Computed values

| Formula | Symmetry | System | Method | Remark | net magnetization [Bohr magnetons per atom] | lab value |
|---|---|---|---|---|---|---|
| HfVS3Se | - | atomically thin sheet, on the lattice of HfSnS3Se | HSE06 hybrid DFT | - | 0.2 | - |
| V3Fe8CdO16 | No. 25 | - | PBE+U | - | 0.1 | - |
| LaYCr2O6 | No. 146 | - | DFT (PBEsol) | - | 0.0 | - |
| low-temperature 4H-SrMnO3 | - | +3% biaxial strain in the (001) plane | DFT (PBEsol) | not the ground state | 0.6 | - |
| WMnO4 | Cmmm | - | DFT (PBE) | - | 0.7 | - |
| In2MnGeTe5 | No. 156 | - | DFT-LDA | - | 0.5 | - |
| BiFeS3 | No. 160 | - | RPBE | - | 0.5 | - |
| Hf2WVO8 | No. 65 | - | WC | - | 0.2 | - |
| CuVSSe | No. 25 | +1% biaxial strain in the (001) plane | DFT (PBEsol) | - | 0.5 | - |
| L12 TiCo3 | Pm-3m | - | DFT (PBEsol) | - | 0.7 | - |
| Mg3MnTe4 | P-4m2 | +0.75% biaxial strain in the (001) plane | DFT (PBE) | - | 0.0 | - |
| AlB2-type CrB2 | - | - | DFT (PBE) | - | 0.4 | - |
| Ni | No. 225 | - | DFT (PBEsol) | - | 0.7 | saturation moment per atom = 0.62 μB (fcc) |
| Cs2MnNiI6 | P-3m1 | -3.6% uniaxial strain along [1-100], other dimensions held | DFT (PBE) | - | 0.3 | - |
| ZrNbMn | No. 74 | +1.6% uniaxial strain along [001], other dimensions held | PW91 | - | 0.1 | - |
| Mn2Ni4InGa | No. 166 | -2.4% uniaxial strain along [1-100] | r2SCAN meta-GGA | - | 1.2 | unstrained Mn2Ni4InGa (alloy, Fm-3m): saturation moment per atom = 1.034 μB (6 K, SQUID magnetometry) |
| Rb3ScV2O8 | P-3m1 | - | PBE+U | - | 0.0 | - |
| Fe6GeSi | P4/mmm | -2% biaxial strain in the (001) plane | DFT (PBE) | - | 1.6 | - |
| B2 NiAl | No. 221 | on the lattice of RuAl | DFT-LDA | - | 0.0 | - |
| CoPd | P-6m2 | -0.75% uniaxial strain along [0001] | DFT (PBE) | - | 1.1 | unstrained CoPd (Fm-3m): saturation moment per atom = 1.16 μB (extrapolated to 0 K and infinite field, magnetic induction) |
| Fe2GeSi | No. 187 | +3% biaxial strain in the (0001) plane | DFT (PBE) | - | 0.5 | unstrained FeSi0.5Ge0.5 (alloy, cubic FeSi type, P213): saturation moment per atom = 0.1 μB (polycrystal, 5 K, spontaneous moment, SQUID magnetometry) |
| hexagonal BaVSe3 | - | +1% biaxial strain in the (0001) plane | DFT (PBEsol) | doubtful: the k-mesh, or the interpolation on it, may be too coarse | 0.2 | - |
| Ge2MnSe4 | - | atomically thin sheet | DFT-LDA | - | 0.4 | - |
| Ni2PtPd | No. 139 | - | DFT (PBE) | - | 0.5 | - |
| MnFePd2 | No. 123 | - | DFT (PBE) | not the ground state; doubtful | 1.9 | - |
| Pb2ZrRuO6 | No. 123 | - | DFT (PBEsol) | - | 0.2 | - |
| CoNiF4 | No. 14 | -2.25% uniaxial strain along [010] | DFT (PBEsol) | - | 0.0 | - |
| MoCo4Ni3 | No. 115 | - | DFT (PBE) | - | 0.7 | - |
| MgFeF4 | No. 65 | -2.25% uniaxial strain along [001], other dimensions held | PBE+U | - | 0.7 | - |
| Mo4GaSe8 | No. 216 | +0.8% biaxial strain in the (001) plane | DFT (PBE) | doubtful: the smearing may have much effect on the result | 0.1 | - |
| Fe2PtPd | No. 65 | at 6 GPa | DFT (PBEsol) | - | 1.6 | - |
| Fe2PtNi9 | No. 123 | +4.5% biaxial strain in the (100) plane, other dimensions held | DFT (PBEsol) | - | 1.0 | - |